Formula & Space group & Case & Theory & Remark & Result & experiment \\
\hline
monoclinic YSc₄N₅ & C2/m, #12 & - & MACE-MPA-0 (machine-learned potential) & - & bulk modulus 179 GPa & - \\
wurtzite CuCl & - & (11-20) surface, 7.7 Å thick & PBE+D3 & doubtful: it includes the strain energy of another functional's geometry & surface energy 0.24 J/m² & - \\
zinc-blende ZnSe & - & neutral Hᵢ center, 32 atoms per supercell & DFT (PBEsol) & - & total spin magnetic moment of the cell 0.926 μB; max. atomic spin moment ms 0.156 μB & - \\
RbF & - & slab model of the (001) surface, roughly 11 Å in thickness, outermost Rb sites occupied by Ag & hybrid DFT (HSE06) & - & ionization potential (IP) 7.70 eV & - \\
zinc-blende GaP & F-43m, #216 & (110) surface, 9.7 Å thick & DFT (PBEsol) & - & ionization potential (IP) 5.36 eV & ionisation energy = 6.01 eV ((110) face) \\
tetragonal Fe₄Co & I4/m, #87 & (110) surface, 8.9 Å thick & DFT (PBEsol) & - & surface energy 2.97 J/m² & - \\
trigonal SiGe & P3m1, #156 & (11-20) surface, 4.0-Å-thick slab passivated with hydrogen & HSE06@PBE & - & electron affinity (EA) 2.69 eV & - \\
orthorhombic MgZnGeS₄ & Imma, #74 & - & MACE-MPA-0 (machine-learned potential) & - & formation energy per atom -0.60 eV atom⁻¹ & - \\
trigonal ZrTi₂N₃ & P-3m1, #164 & (10-10) surface, 10.7 Å thick & DFT (PBEsol) & - & DOS near EF (about ±0.2 eV) 0.479 states/eV per atom & - \\
monoclinic Hf₄TiS₁₀ & C2/m, #12 & atomically thin sheet, 1L & DFT (LDA) & - & computed smallest direct gap 0.544 eV & - \\
In4Sb3As & P-43m & neutral In-on-As antisite, 32-atom cell, from the pure elements & AM05 & doubtful: it includes the strain energy of another functional's geometry & formation energy E_f 1.33 eV & - \\
hexagonal ZrTiAs₂ & P-6m2, #187 & - & DFT (PBEsol) & - & cell length a 3.696 Å; c-axis lattice parameter 12.38 Å & - \\
orthorhombic SiO₂ & C222₁, #20 & (110) surface, 8.8 Å thick & DFT (r2SCAN) & - & computed smallest direct gap 3.361 eV & bulk SiO2 (P42/mnm): optical gap = 8.75 eV (single crystal, 290 K, optical absorption threshold) \\
WTiSe2Te2 & P-6m2 & neutral W-on-Ti antisite, 24-atom cell & rev-vdW-DF2 & - & DOS near EF (about ±0.4 eV) 0.488 states/eV per atom & - \\
orthorhombic BiSeCl & Pnma, #62 & neutral V_Cl center, 24 atoms per supercell & PBE+D3 & doubtful & total spin magnetic moment of the cell 0.332 μB; max. atomic spin moment ms 0.081 μB & - \\
BeSnP2 & I-42d & (110) surface, 5.7 Å film & SevenNet-0 (machine-learned potential) & - & surface energy 0.71 J/m² & - \\
monoclinic Al₃InN₄ & Cm, #8 & (010) surface, 4.8 Å thick & DFT (r2SCAN) & - & ionization potential (IP) 5.36 eV & - \\
orthorhombic Mn₂HgS₃ & Imm2, #44 & (100) surface, 6.1 Å thick & revPBE & - & total magnetic moment per atom 1.66 Bohr magnetons per atom & - \\
Si7C & P-43m & - & DFT (PBE) & - & DOS near EF (about ±0.4 eV) 0.083 states/eV per atom; alloy formation energy referenced to the Fd-3m phases of carbon and silicon 176.5 meV/atom & - \\
tetragonal Ta₈N₅ & P4/mmm, #123 & - & AM05 & - & DOS near EF (about ±0.4 eV) 0.515 states/eV per atom & - \\
MgZnO2 & R-3m & (11-20) surface, 6.0 Å film & PBE+D3 & doubtful: it includes the strain energy of another functional's geometry & surface energy 2.23 J/m² & - \\
LuPd3 & Pm-3m & - & DFT (PBE) & doubtful & DOS near EF (about ±0.4 eV) 0.487 states/eV per atom & - \\
rhombohedral AlNbN₂ & R-3m, #166 & (11-20) surface, 5.8 Å thick & DFT (LDA) & - & DOS near EF (about ±0.2 eV) 0.422 states/eV per atom & - \\
V2CN & P4/mmm & (110) surface, 4.1 Å film & DFT (LDA) & - & E_vac − EF 4.21 eV & - \\